Simulation summary

crystal; symmetry; case; theory; remark; result; measured
Cd4SnBi4; I-4, #82; -; r²SCAN; -; volume 42.8 A^3/atom; -
CsCr5Se8; C2/m, #12; -; r²SCAN; the magnetic order is undecided; "maximum local magnetic moment 2.96 Bohr magnetons; spontaneous magnetization 0.56 T; energetic preference for ferromagnetism over the lowest-lying alternative ordering 1 meV per magnetic atom"; -
BiGaO3; Cm, #8; -; rev-vdW-DF2; -; formation energy from the elements -1.64 eV atom⁻¹; -
P-Ti3AlC; -; -; r²SCAN; -; net magnetization 0.00 μB per atom; -
wakefieldite-(Nd) (neodymium orthovanadate); -; -; r²SCAN; -; "density 4.94 g/cm3; signed distance to the hull of all other phases (positive above) -252 meV per atom"; -
La2TeI2; P-3m1; -; vdW-DF-cx; -; "density 5.79 g/cm3; DOS at E_F 0.58 per eV per atom"; -
LiFeP; P4/nmm, #129; spin-paired calculation; r²SCAN; -; formation energy from the elements -0.54 eV atom⁻¹; -
bismuth(I) bromide; C2/m, #12; -; r2SCAN+rVV10; -; "density 6.90 g/cm3; signed distance to the hull of all other phases (positive above) 17 meV per atom; E_coh 2.54 eV atom⁻¹"; -
CuTaS3; Cm, #8; spin-paired calculation; r²SCAN; -; volume 20.4 A^3/atom; CuTaS3 (Pnma): volume 19.80 Å³/atom (diffraction)
CdAs2O6; P-31m; -; r²SCAN; -; volume 11.1 A^3/atom; volume 10.91 Å³/atom (293 K, diffraction)
BaAuSeF; Cmme, #67; -; HSE; -; calculated bandgap energy 2.36 eV; -
RbNaSnSe2; Pnma, #62; -; r2SCAN+rVV10; -; calculated smallest direct gap 0.43 eV; -
RbMn(OH)4; P-1, #2; -; r2SCAN+rVV10; -; net magnetization 0.00 μB per atom; -
ZrVSi; P4/nmm; -; r²SCAN; -; compression modulus 163 GPa; -
La4O5Se2; C2/m; -; r2SCAN+rVV10; -; volume 19.2 A^3/atom; -
RbAlF4; Pmmn; -; r²SCAN; -; volume 13.6 A^3/atom; volume 13.63 Å³/atom (diffraction)
PbTaF7; P21/m; -; r²SCAN; -; "density 7.12 g/cm3; signed distance to the hull of all other phases (positive above) -83 meV per atom; E_coh 5.13 eV atom⁻¹"; -
RbNa(NO3)2; C2, #5; -; r²SCAN; -; net magnetization 0.00 μB per atom; -
strontium dichromate; Cmme, #67; spin-paired calculation; r²SCAN; -; volume 16.2 A^3/atom; SrCr2O7 (P42/nmc): volume 14.85 Å³/atom (diffraction)
SrIr2In2; I4/mmm, #139; -; r²SCAN; -; calculated bandgap energy 0.00 eV; -
NaAgBi2Te4; P2/m, #10; -; r2SCAN+rVV10; -; formation energy from the elements -0.40 eV atom⁻¹; -
(CNCl)4(CCl4); I-4, #82; -; r2SCAN+D4; -; volume 23.4 A^3/atom; -
U5ON4; P-1; -; r²SCAN; -; "maximum local magnetic moment 1.65 Bohr magnetons; spontaneous magnetization 0.00 T; abs((N_↑ − N_↓)/(N_↑ + N_↓)) at E_F 0.0 %; energetic preference for ferromagnetism over the lowest-lying alternative ordering -28 meV per magnetic atom"; -
CdO; Fm-3m; -; r²SCAN; -; "density 8.18 g/cm3; signed distance to the hull of all other phases (positive above) -339 meV per atom; E_coh 3.21 eV atom⁻¹"; density 8150 kg/m³ (cubic, 298 K), cohesive energy 3.1916 eV per atom (cubic, 0 K)